First-principles data

## Ga2Al3P4As (space group Imm2), at 4 GPa
GGA-PBEsol results
remark: without LO-TO splitting
maximum zone-center phonon frequency (no LO-TO splitting): 478 cm⁻¹

## TiMo3C2N2 (space group I4/mmm)
GGA-PBEsol results
remark: without LO-TO splitting
maximum zone-center phonon frequency (no LO-TO splitting): 593 cm⁻¹

## K₃LuBi₂O₈ (space group P3̄m1)
r2SCAN+D3(BJ)-ATM results
remark: without LO-TO splitting
maximum zone-center phonon frequency (no LO-TO splitting): 761 cm⁻¹

## 2H-CuAlO₂
GGA-PBEsol results
remark: without LO-TO splitting
maximum zone-center phonon frequency (no LO-TO splitting): 835 cm⁻¹
lab value: CuAlO2 (delafossite 3R, R-3m): highest zone-centre phonon = 773 cm⁻¹ (powder, 300 K, Raman spectroscopy)

## KAuS₂ (space group Pmmm)
r2SCAN meta-GGA results
remark: without LO-TO splitting
maximum zone-center phonon frequency (no LO-TO splitting): 343 cm⁻¹

## ordered AlTlTe₀.₅Se₁.₅ (space group P3m1)
optPBE-vdW results
remark: without LO-TO splitting
maximum zone-center phonon frequency (no LO-TO splitting): 327 cm⁻¹

## CaO, +1.6% strain along [110], no Poisson relaxation
DFT-LDA results
remark: without LO-TO splitting
maximum zone-center phonon frequency (no LO-TO splitting): 294 cm⁻¹
lab value: unstrained CaO (Fm-3m): highest zone-centre phonon = 311 cm⁻¹

## ZrRhPdCu (space group Pmmm)
r2SCAN meta-GGA results
remark: without LO-TO splitting
maximum zone-center phonon frequency (no LO-TO splitting): 216 cm⁻¹

## TiW₃ (space group Immm)
r2SCAN meta-GGA results
remark: without LO-TO splitting
maximum zone-center phonon frequency (no LO-TO splitting): 303 cm⁻¹

## Sr₂Mg₂PdPtSi₄ (space group C222)
HSE06 hybrid DFT results
remark: without LO-TO splitting
maximum zone-center phonon frequency (no LO-TO splitting): 404 cm⁻¹

## GaAl2P2As (space group I-4m2)
PET-OMAD-S (machine-learned potential) results
remark: without LO-TO splitting
maximum zone-center phonon frequency (no LO-TO splitting): 430 cm⁻¹

## RbKBr2 (space group Fm-3m)
DFT-LDA results
remark: without LO-TO splitting
maximum zone-center phonon frequency (no LO-TO splitting): 97 cm⁻¹

## Ti₂NiPdGa₂ (space group P6̄m2), at a pressure of 12 GPa
GGA-PBEsol results
remark: without LO-TO splitting
maximum zone-center phonon frequency (no LO-TO splitting): 335 cm⁻¹

## Cu₃In (space group I4/mmm)
MACE-MPA-0 (machine-learned potential) results
remark: without LO-TO splitting
maximum zone-center phonon frequency (no LO-TO splitting): 197 cm⁻¹

## Rb₂H₂SSe (space group Pm)
SevenNet-l3i5 (machine-learned potential) results
remark: without LO-TO splitting
maximum zone-center phonon frequency (no LO-TO splitting): 2798 cm⁻¹

## Sn3TaC (space group Pm-3m)
r2SCAN meta-GGA results
remark: without LO-TO splitting
maximum zone-center phonon frequency (no LO-TO splitting): 393 cm⁻¹